r²SCAN+D3(BJ) gives BaSrCaB2O6 (Cm) a ΔEf of -3.14 eV per atom. r2SCAN gives InN4Sc2Y (Cmmm) a lowest zone-center optical phonon frequency (negative if imaginary) of 123.2 cm-1. PET-OMAD-S (machine-learned potential) predicts that BaInPdZn (R3m) has a volume of 25.9 A^3/atom. PBEsol gives AlN2STi4 (P-6m2) (lattice parameters set to Ti4AlC2S values) a density of states N(E) averaged over approximately EF ± 0.2 eV of 0.517 states/eV per atom. r2SCAN gives ordered Sr0.5Ca0.5Cl2 (P4/mmm) (superlattice with 1/1 periodicity) a calculated energy gap of 5.47 eV. rVV10 gives CoFS (P3m1) (lattice parameters set to IrSF values) (remark: without LO-TO splitting) a maximum zone-center phonon frequency (no LO-TO splitting) of 396 cm-1. r2SCAN gives AlB2-type TiB2 (P6/mmm) (-2.25% uniaxial strain along [11-20]) (remark: without LO-TO splitting) a maximum zone-center phonon frequency (no LO-TO splitting) of 961 cm-1. r2SCAN predicts that AgCd2Pt (P4/mmm) has a density of states N(E) averaged over approximately EF ± 0.2 eV of 0.280 states/eV per atom, an intraband plasma frequency ωp (isotropic average) of 7.068 eV, an unscreened plasma energy in the basal plane of 6.564 eV, a Drude plasma energy ħω_p along the c axis of 7.980 eV, a ρ0λ averaged over transport directions of 11.70 10⁻¹⁶ Ω m² and an in-plane ρλ product of 13.05 10⁻¹⁶ Ω m². r2SCAN predicts that P4ReTaW2 (P-6m2) (remark: doubtful) has a c-axis electron-phonon resistivity at 300 K of 41.88 μΩ cm. PBEsol gives Na2GeTeO6 (R-3) a Debye temperature ΘD from the average sound velocity of 600.9 K. BEEF-vdW predicts that SeTeV (P2/m) (remark: doubtful: it relaxed to a cell whose proportions differ from the given one's by over 8%) has a density of states N(E) averaged over approximately EF ± 0.4 eV of 0.715 states/eV per atom, a spin polarisation in the vicinity of the Fermi level of 28.56 %, a maximum local spin moment of 1.276 Bohr magnetons and a mixing enthalpy with respect to P-3m1 VTe2 and P-3m1 VSe2 of -2.174 meV atom⁻¹. PET-OMAD-S+D3(BJ) (machine-learned potential) predicts that Mg2Al2S2Se3 (P-3m1) (-4.5% uniaxial strain along [1-100]) has a lowest zone-center optical phonon frequency (negative if imaginary) of 31.11 cm-1. PBEsol gives AgCuHf2 (P4mm) an electrical resistivity at 300 K of 15.6 μΩ cm. PBEsol predicts that HgMg2MnTe4 (P3m1) (lattice parameters set to Mg2CdHgTe4 values) (remark: without LO-TO splitting) has a maximum zone-center phonon frequency (no LO-TO splitting) of 257 cm-1. PET-MAD-S 1.6 (machine-learned potential) gives AlHRbSb (R3m) a B0 of 28 GPa. MACE-MPA-0 (machine-learned potential) gives ordered Mg0.5Zn0.5Se0.25Te0.75 (P-4m2) a C44 of 22.00 GPa, a νH of 0.326, an isotropic aggregate VP of 3.841 km/s, an aggregate shear-wave velocity VS of 1.954 km/s and a Debye temperature ΘD from the average sound velocity of 208.7 K. r2SCAN gives ordered Cd0.2Mg0.6Zn0.2S0.4Te0.6 (Cm) ((001) in-plane biaxial strain of -1.6%) a lattice parameter a of 14.14 Å, a b of 4.244 Å, a unit-cell edge length c of 10.62 Å, a density ρ of 4.142 g/cm3, an average nearest-neighbor distance of 2.520 Å and a smallest first-neighbour distance of tellurium of 2.639 Å. vdW-DF3-opt2 gives CuPt2Zr (I4/mmm) a ΔEf of -0.85 eV per atom. r2SCAN gives BaCdIn3 (I-4m2) (uniaxially strained by +1% along [100]) a density of states N(E) averaged over approximately EF ± 0.2 eV of 0.327 states/eV per atom, an elastic strain energy of 0.617 meV atom⁻¹ and a longitudinal stress in uniaxial tension (+) or compression (−) of 0.494 GPa. HSE06+D3 predicts that SiH3I (Pmn21) (on the lattice of SiH3Br) has a lowest zone-center optical phonon frequency (negative if imaginary) of 29.59 cm-1. mBJ predicts that SnSi7C8 (F-43m) has a hole conductivity effective mass (directional harmonic mean) of 0.566 m₀. rev-vdW-DF2 gives 2H-S2Sn (uniaxially strained by -2% along [1-100]) (remark: without LO-TO splitting) a maximum zone-center phonon frequency (no LO-TO splitting) of 333 cm-1. Experimentally, unstrained S2Sn (P-3m1) has a highest zone-centre phonon of 339 cm⁻¹ (single crystal, room-temperature far-infrared reflectivity). PET-OMat-S (machine-learned potential) gives Ag4CuIr (I422) a volume of 17.3 A^3/atom. SOGGA predicts that Cd2Hg4STe5 (P3m1) (+1.5% uniaxial strain along [1-100]) has a volume of 32.6 A^3/atom. HSE06 gives LiNaO4Se (I-4) a calculated lowest direct bandgap of 6.394 eV. HSE12s predicts that Ti2Mo2S5Te3 (P3m1) (+0.75% uniaxial strain along [1-100]) has a density of states N(E) averaged over approximately EF ± 0.4 eV of 0.212 states/eV per atom. PBEsol predicts that N3Ti4 (I4/mmm) has a ΔEf of -1.73 eV per atom. PET-OMat-S (machine-learned potential) gives AlNiZr (P63/mmc) a lowest zone-center optical phonon frequency (negative if imaginary) of 91.96 cm-1. r2SCAN gives As3LiSi2 (Imm2) (lattice parameters set to LiSi2P3 values) a lowest zone-center optical phonon frequency (negative if imaginary) of 38.63 cm-1. r2SCAN predicts that CaFPt (R-3m) (remark: doubtful: the gap is so narrow that the bands may be crossed or inverted) has a calculated energy gap of 0.06 eV. PET-OMAD-S (machine-learned potential) gives SrIn2P2 (R-3m) (remark: without LO-TO splitting) a maximum zone-center phonon frequency (no LO-TO splitting) of 281 cm-1. PBEsol gives In4Ga2P3Sb3 (Pmm2) (remark: without LO-TO splitting) a maximum zone-center phonon frequency (no LO-TO splitting) of 307 cm-1.